- Y2Fe9Al8 in R-3m, rhombohedral: DFT-r2SCAN mean atomic volume 14.6 A^3/atom
- Cs4(O2)3 in P1, triclinic: DFT-r2SCAN mean atomic volume 23.3 A^3/atom
- AgCoF5 in C2/m, monoclinic: r2SCAN+U mean atomic volume 14.2 A^3/atom [measured: AgCoF5 (C2/c): volume 13.41 Å³/atom (293 K, diffraction)]
- TiMn2Pt8 in C2/m, monoclinic: DFT-r2SCAN mean atomic volume 15.1 A^3/atom
- Y5P4Se in Immm, orthorhombic: DFT-r2SCAN mean atomic volume 23.1 A^3/atom
- KBe4SbO7 in P63mc, hexagonal: DFT-r2SCAN mean atomic volume 8.9 A^3/atom
- Rb3YTa2O8 in P-3m1: DFT-r2SCAN mean atomic volume 18.8 A^3/atom
- BaMgZn2Si2 in P-3m1, trigonal: DFT-r2SCAN mean atomic volume 21.3 A^3/atom
- Ca2HfVO6 in P21/c, monoclinic: r2SCAN+U mean atomic volume 11.7 A^3/atom
- Ti4Ir2Pd3 in C2/m: DFT-r2SCAN mean atomic volume 15.2 A^3/atom
- ZrTi2Al in Cmcm: DFT-r2SCAN mean atomic volume 18.2 A^3/atom
- CoPO4 in P21/c, monoclinic: r2SCAN+U mean atomic volume 13.8 A^3/atom
- Rh2CuGa in P4/mmm, tetragonal: DFT-r2SCAN mean atomic volume 13.1 A^3/atom
- NaGd2F7 in R-3m, rhombohedral: DFT-r2SCAN mean atomic volume 14.7 A^3/atom
- Mg5Au2Ga in Pbam: DFT-r2SCAN mean atomic volume 18.5 A^3/atom
- Zr2ON2 in Cc: DFT-r2SCAN mean atomic volume 12.9 A^3/atom
- Zr6InSn in P-6m2: DFT-r2SCAN mean atomic volume 22.4 A^3/atom
- Ba2TmO3F in P4/nmm, tetragonal: DFT-r2SCAN mean atomic volume 18.0 A^3/atom
- Ag3SBr in Cmcm, orthorhombic: DFT-r2SCAN mean atomic volume 22.5 A^3/atom
- Li3NpGe2Se6 in C2/m, monoclinic: DFT-r2SCAN mean atomic volume 21.8 A^3/atom
- RbK2Mg2F7 in I4/mmm, tetragonal: DFT-r2SCAN mean atomic volume 14.2 A^3/atom
- AgCuSnF6 in P-31c, trigonal: DFT-r2SCAN mean atomic volume 14.9 A^3/atom
- WFePt4 in P4/mmm, tetragonal: DFT-r2SCAN mean atomic volume 14.8 A^3/atom
- MnSiON in Pca21: DFT-r2SCAN mean atomic volume 11.2 A^3/atom
- Ni9Zn2Sn in P4/mmm, tetragonal: DFT-r2SCAN mean atomic volume 11.6 A^3/atom
- HoCuO3 in Pbcm, orthorhombic: DFT-r2SCAN mean atomic volume 11.8 A^3/atom
- Tl2ZnSiTe4 in I-42m, tetragonal: r2SCAN+rVV10 mean atomic volume 30.2 A^3/atom
- PdSn4 in P4/nbm: DFT-r2SCAN mean atomic volume 24.3 A^3/atom [measured: PdSn4 (Aea2): volume 23.55 Å³/atom (diffraction)]
- Ag3BiBr2Cl6 in C2/m, monoclinic: r2SCAN+rVV10 mean atomic volume 25.6 A^3/atom
- ErNi4Cd in F-43m, cubic: DFT-r2SCAN mean atomic volume 13.8 A^3/atom
- Sr3Ga2Al3 in P63/mmc: DFT-r2SCAN mean atomic volume 25.4 A^3/atom
- CrNi2Pt3 in Cmmm, orthorhombic: DFT-r2SCAN mean atomic volume 13.5 A^3/atom